Computed values

When RhNb2(101) [I4/mcm] (10.0 Å film) is calculated with r2SCAN, the theoretical energy band gap is 0.0 eV. We ran HSE06 on BaH4O2I2 [C2/c] and found that its theoretical maximum gap around the Fermi energy is 4.781 eV and its theoretical E_LUMO − E_HOMO is 4.781 eV. We ran PBEsol on Ir3Nb2Mg(110) [P4/mmm] (6.2 Å film) and found that its DOS within ~0.2 eV of EF is 0.739 states/eV per atom. We ran PBEsol on Y3PAs2 [C2/m] and found that its volume per atom is 23 Å³/atom. We ran HSE06 on ordered GeS0.25Se0.75 [P2_1] and found that its theoretical maximum gap around the Fermi energy is 1.492 eV and its theoretical E_LUMO − E_HOMO is 1.492 eV. Experiment gives GeS0.25Se0.75 (alloy, Pnma) a band gap of 1.27 eV (nanostructure, diffuse reflectance). We ran PBEsol+D3 on Te substituting for Cd in zinc-blende CdS [F-43m] (1 in 16) (remark: doubtful: it includes the strain energy of another functional's geometry) and found that its energy of substitution is 2.9 eV. We ran r2SCAN on Ge substituting for Al in Al2SiTe [I-42d] (1 in 16) (remark: doubtful) and found that its total spin magnetic moment of the cell is 0.333 μB and its maximum atom-resolved spin moment is 0.063 μB. We ran SevenNet-l3i5 (machine-learned potential) on Al2CuAg2 [R3m] and found that its frequency of the lowest Γ-point optical mode (negative values denote imaginary frequencies) is 49.25 1/cm.